With r2SCAN, we obtain for Ca2MgIr3 (P6_3/mmc) an atomic volume of 18.5 A^3/atom. With r2SCAN, we obtain for Au2GaSn (P-6m2) a bulk modulus of 91 GPa. With HSE06, we obtain for SrN2 (I4/mmm) (non-spin-polarized) an atomic volume of 15.2 A^3/atom. Calculations on UBeAl (C2/m) with r2SCAN yield a maximum local magnetic moment of 1.53 Bohr magnetons, a μ_0M of 0.00 T, an abs((N_↑ − N_↓)/(N_↑ + N_↓)) at E_F of 0.0 % and a ferromagnetic stabilization energy relative to the lowest competing magnetic order of -11 meV per magnetic atom. With r2SCAN+rVV10, we obtain for CuBr (P6_3/mmc) a density of 5.59 g/cc, a formation energy with respect to competing phases of 89 meV per atom and an E_coh of 3.07 eV per atom. As measured, CuBr (F-43m) has a density of 5.05 g/cm³ and a cohesive energy of 132.8 kcal/mol. With r2SCAN, we obtain for Ca3Be23Si4 (P321) a net magnetization of 0.00 μB per atom. Calculations on K2LiCoBr6 (Fm-3m) with HSE06 yield a calculated band gap E_g of 1.85 eV. With r2SCAN, we obtain for fluorite-type SrCl2 (Fm-3m) a calculated band gap E_g of 5.94 eV. In experiments on it, the band gap is 7.5 eV (Cl K and L2).